Calculated properties

Within HSE06@PBE, a (110)-oriented AlAs surface (14.1 Å film) is found to have a calculated lowest direct band-gap energy E_dir of 2.086 eV. Experiment gives bulk AlAs (F-43m) a smallest direct gap of 3.0 eV (300 K).
a (010)-oriented SiO2 surface (space group Cc, #9) (4.4 Å film) was studied in DFT (PBEsol), where its calculated lowest direct band-gap energy E_dir equals 5.985 eV. Experimentally, bulk SiO2 (P42/mnm) has an optical gap of 8.75 eV (single crystal, 290 K, optical absorption threshold).
Within HSE06@PBE, a (001)-oriented alpha-ZnP2 surface (13.8 Å film) is found to have a calculated lowest direct band-gap energy E_dir of 2.546 eV. When bulk ZnP2 (P43212) is measured, the smallest direct gap is 2.46 eV (at an unstated temperature).
a (100)-oriented ordered Na0.5Li0.5GaTe2 surface (space group I-4, #82) (6.8 Å film) was studied in HSE06@PBE, where its calculated lowest direct band-gap energy E_dir equals 2.073 eV.